Formula	Symmetry	Case	lab value	Functional	Remark	Result
HfZrW2O8	C222	-	-	RPBE	doubtful	density of states within about 0.4 eV of the Fermi level 0.403 states/eV per atom
MgSnAs<sub>2</sub>	P3m1	-	-	DFT (r2SCAN)	-	volume 27.7 Å³/atom
Fe6CoPd	Amm2	-	-	EAM (force field)	-	volume 11.9 Å³/atom
SrMnBi<sub>2</sub>	I-4m2	uniaxial strain ε = +2.25% along [110]	-	B3LYP	doubtful: the step to a band edge, which was taken from another method's bands, may not hold here	computed band gap 1.06 eV
PtGe<sub>3</sub>Se<sub>3</sub>Te	P4/mmm	uniaxial strain ε = -1% along [110]	-	DFT (r2SCAN)	-	mean transverse strain 0.322 %
hexagonal close-packed Ag	-	under biaxial strain of -1% in the (0001) plane	unstrained Ag (P63/mmc): volume = 17.81 Å³/atom (diffraction)	DFT-PBE	-	volume 17.7 Å³/atom
Ru<sub>2</sub>Co<sub>2</sub>NiSi<sub>10</sub>	R3m	+1.5% [0001] uniaxial strain, lateral dimensions fixed	-	SevenNet-0 (machine-learned potential)	-	energy relative to the unstrained cell 2.098 meV/atom; uniaxial stress, positive in tension 3.215 GPa
Ti4Mo4C5	Cm	-1% biaxial strain in the (010) plane	-	DFT-PBE	-	longest distance from C to its first shell of neighbours 2.174 Å; strain normal to the (010) plane 0.688 %
BaCaMn<sub>2</sub>O<sub>6</sub>	P4/mmm	-	-	DFT-PBE	not the ground state	net magnetic moment 0.60 μB/atom
Ta<sub>2</sub>S<sub>5</sub>	C2/m	-	-	DFT-PBE	-	shear modulus (Hill average) 13.36 GPa; Young's modulus (Hill average) 34.60 GPa; Poisson's ratio (Hill average) 0.295; longitudinal speed of sound in a polycrystal 3.395 km/s; transverse speed of sound in a polycrystal 1.831 km/s; elastic Debye temperature 193.5 K
Ru<sub>2</sub>GeSi	Pmn2<sub>1</sub>	under biaxial strain of -0.5% in the (001) plane	-	DFT (LDA)	-	density of states within about 0.2 eV of the Fermi level 0.707 states/eV per atom
InGaSb2	P3m1	-3% biaxial strain in the (10-10) plane	-	PET-MAD-S 1.6 (machine-learned potential)	without LO-TO splitting	highest zone-center phonon frequency 219 cm-1